First-principles data

AlGa8 (P-1); r2SCAN meta-GGA; L* value: 94; a* (CIELAB colour): 0.00; b* value: -1; metric chroma C*_ab: 2
AlHf3Sc2 (Cmmm); r2SCAN meta-GGA; mean atoms-in-molecules (AIM) basin volume for Sc: 13.0 Å3; mean atoms-in-molecules (AIM) basin volume for Hf: 25.5 Å3; mean atoms-in-molecules (AIM) basin volume for Al: 25.6 Å3
Ba4RhAgZn2 (P-6m2); r2SCAN+rVV10; n(Ba 5p) per atom summed over filled states: 6.0; occupied Ba 5p band center relative to the Fermi level: -14.35 eV; n(Rh 4d) per atom summed over filled states: 9.0; occupied Rh 4d band center relative to the Fermi level: -1.88 eV; n(Ag 4d) per atom summed over filled states: 9.9; occupied Ag 4d band center relative to the Fermi level: -5.33 eV
SmCsP4O12 (P21/c); r2SCAN meta-GGA; heat of formation: -2.67 eV/atom
Sn2NpNaCl8 (P-1); HSE06 hybrid DFT; calculated E_g (direct): 3.33 eV
Al3Rh2La (Cmcm); r2SCAN meta-GGA; n(La 5d) per atom summed over filled states: 2.1; occupied La 5d band center relative to the Fermi level: -2.13 eV; n(La 4f) per atom summed over filled states: 0.2; occupied La 4f band center relative to the Fermi level: -1.63 eV; n(Rh 4d) per atom summed over filled states: 8.5; occupied Rh 4d band center relative to the Fermi level: -2.81 eV
Cu(NH3)2CO3 (P21/c); r2SCAN+rVV10; second-order elastic constant C46: -5.7 GPa
CdBeO2 (I-42d); r2SCAN shifted to the HSE06 gap; direct-transition absorption onset at α = 1 × 10⁴ cm⁻¹: 3.05 eV; calculated energy difference ΔE (absorption onset minus band gap): 0.14 eV; direct-transition absorption onset at α = 10 × 10⁴ cm⁻¹: 3.81 eV; α_dir(589 nm): 0.00 per μm; theoretical maximum power conversion efficiency of a 0.5 μm thick solar cell from direct absorption: 3.8 %
CuLaSrS3 (Cmcm); HSE06 hybrid DFT; calculated bandgap: 2.32 eV [lab value: CuLaSrS3 (alloy, Pnma): band gap = 1.86 eV (diffuse reflectance)]
Eu3PbN (Pm-3m); r2SCAN+rVV10; n(Pb 6p) per atom summed over filled states: 3.0; occupied Pb 6p band center relative to the Fermi level: -1.13 eV; n(N 2p) per atom summed over filled states: 4.0; occupied N 2p band center relative to the Fermi level: -2.35 eV
Pt3La2Si5 (Ibam); r2SCAN meta-GGA; real part of the dielectric constant at a wavelength of 633 nm: 5.1; absorptive part ε_2 of the complex permittivity for 633 nm light: 17
Sc2InIrO8 (Cmmm); r2SCAN meta-GGA; magnetic moment: 0.17 Bohr magnetons per atom
PdSc6P2Se3 (C2/m); r2SCAN meta-GGA; intraband plasma frequency: 2.64 eV; v_F,rms: 3.25 ×10⁵ m/s; ρλ: 24.5 ×10⁻¹⁶ Ω m²; minimum plasma frequency: 2.16 eV; largest principal value of ω_p: 3.03 eV; ρ_0λ along the best axis: 20.8 ×10⁻¹⁶ Ω m²
ZrCs2Br4F2 (C2/m); r2SCAN+rVV10; V_zz at the F nucleus: 1.38 ×10²¹ V/m²; F-site field-gradient asymmetry parameter: 0.80
ordered Hg0.5Zn0.5Te (Cm); r2SCAN + SOC; hole-band spin splitting: 0.00 meV; valence-band spin-splitting strength α_v: 0.34 eV Å; SOC-induced conduction-band spin splitting: 0.00 meV; conduction-band spin-splitting coefficient α: 0.20 eV Å
AgRu2Ti3 (P4/mmm); r2SCAN meta-GGA; L* value: 78; a* (CIELAB colour): 3; b* value: 0.00; metric chroma C*_ab: 3
Bi2FeCrO6 (R3); r2SCAN+U shifted to the HSE06 gap; ordinary index n_o at 589 nm (E ⊥ c): 2.68; refractive index along the c axis at 589 nm: 2.57
V2NpPoO8 (Cm); r2SCAN+U (remark: One compound that might be among its lowest competing phases, V2Po4O9 (structure by analogy, space group Pnma, with 120 atoms in its primitive cell), went uncalculated, so the energy above the hull may be too low); energy above the convex hull: 83 meV/atom
Ag2MgSe2O6 (C2/m); r2SCAN meta-GGA; CBM effective mass: 1.00 mₑ
Cu2Mg2Sr (C2/m); r2SCAN meta-GGA; compression modulus: 40 GPa
Rh2GeSb (Pmn21); r2SCAN meta-GGA; second-order elastic constant C44: 90.7 GPa; second-order elastic constant C55: 78.9 GPa; second-order elastic constant C66: 94.9 GPa
Au2SnF8 (P-1); r2SCAN+rVV10; density of states effective mass of holes: 20 mₑ; effective density of states for holes at T = 300 K: 2.2e+21 per cm³; energy separation between the two highest valence bands: 0.01 eV
Ni2Ta (I4/mmm); r2SCAN meta-GGA; intraband plasma frequency: 4.29 eV; v_F,rms: 4.82 ×10⁵ m/s; ρλ: 13.4 ×10⁻¹⁶ Ω m²; minimum plasma frequency: 3.89 eV; largest principal value of ω_p: 4.47 eV; ρ_0λ along the best axis: 12.3 ×10⁻¹⁶ Ω m²
Cs2RuNO5C2Cl3 (P-1); r2SCAN meta-GGA; modulus of elasticity in shear: 6.3 GPa; elastic modulus (E): 16.5 GPa; negative ratio of transverse to axial strain: 0.31; density ρ: 3.28 g/cm3; modulus of hydrostatic compression: 13.8 GPa; universal anisotropy: 0.86